Simulation summary

AsKMn2S (space group Cmcm, no. 63) by HSE06 => calculated least direct gap 2.21 eV
Ba2Fe2O5 (space group C2, no. 5) by r2SCANh => calculated least direct gap 3.63 eV, density 5.34 g/cm³
CaGeLi2O4 (space group I-42m, no. 121) by HSE06 => calculated least direct gap 6.23 eV
Sb2Se2Te (space group P21/m, no. 11) by HSE06 => calculated least direct gap 0.72 eV
BaO6SrWZn (space group I-4, no. 82) by HSE06 => calculated least direct gap 4.68 eV, calculated band gap with spin-orbit coupling 4.56 eV, density 7.29 g/cm³, energy above competing phases 15 meV/atom [experiment: BaO6SrWZn (Fm-3m): band gap 3.5 eV (powder, 295 K, diffuse reflectance)]
Ba2MnTiO6 (space group R3m) by r2SCAN => calculated least direct gap 2.37 eV
CaFe3O12Ti4 (space group Im-3, no. 204) by r2SCAN => calculated least direct gap 0.58 eV
Cl3I4P (space group P-1, no. 2) by HSE06 => calculated least direct gap 2.11 eV
FeO3Sm (space group R3c, no. 161) by HSE06 (remark: 4f levels left out) => calculated least direct gap 3.88 eV [experiment: FeO3Sm (Pnma): optical gap 2.06 eV]
FInO (space group Fddd, no. 70) by HSE06 => calculated least direct gap 3.13 eV, density 6.58 g/cm³, energy above competing phases -9 meV/atom [experiment: density 6.6 g/cm³]
O6PbV2 (space group C2/m, no. 12) by HSE06 => calculated least direct gap 2.97 eV [experiment: O6PbV2 (Pnma): band gap 2.6 eV]
ordered PrBr1.5Cl1.5 (space group P-6, no. 174) by HSE06 (remark: 4f levels left out) => calculated least direct gap 4.87 eV
NaS4TaTl2 (space group I-42m, no. 121) by PBE => calculated least direct gap 2.12 eV
BeCN2 (space group P41212, no. 92) by PBE => calculated least direct gap 3.65 eV
F6NbV (space group R-3, no. 148) by r2SCAN+U+rVV10 => calculated least direct gap 0.54 eV
ordered NbTeI0.5Cl2.5 (space group P2, no. 3) by HSE06 => calculated least direct gap 1.76 eV
Cl4O4S3 (space group P1, no. 1) by HSE06 => calculated least direct gap 3.71 eV
defect chalcopyrite HgIn2Te4 (space group I-4, no. 82) by HSE06 => calculated least direct gap 1.30 eV [experiment: band gap 0.86 eV (defect chalcopyrite (uncertain), 298 K)]
Li2O3Ti (space group C2/m, no. 12) by HSE06 => calculated least direct gap 4.87 eV, density 3.47 g/cm³ [experiment: Li2O3Ti (C2/c): density 3.43 g/cm³]
Mg3P2 (space group P-3m1, no. 164) by HSE06 => calculated least direct gap 2.67 eV [experiment: Mg3P2 (Ia-3): band gap 1.6 eV (approximate value)]
Ba2CrO6Os (space group P-6m2, no. 187) by HSE06 => calculated least direct gap 2.70 eV, density 7.49 g/cm³
LuO3Pr perovskite by PBE (remark: 4f levels left out) => calculated least direct gap 4.36 eV
GeNa2O3 (space group Cmc21, no. 36) by r2SCANh => calculated least direct gap 4.97 eV, density 3.38 g/cm³ [experiment: density 3.31 g/cm³ (orthorhombic)]
AcCl6Lu (space group P42/m, no. 84) by HSE06 => calculated least direct gap 5.98 eV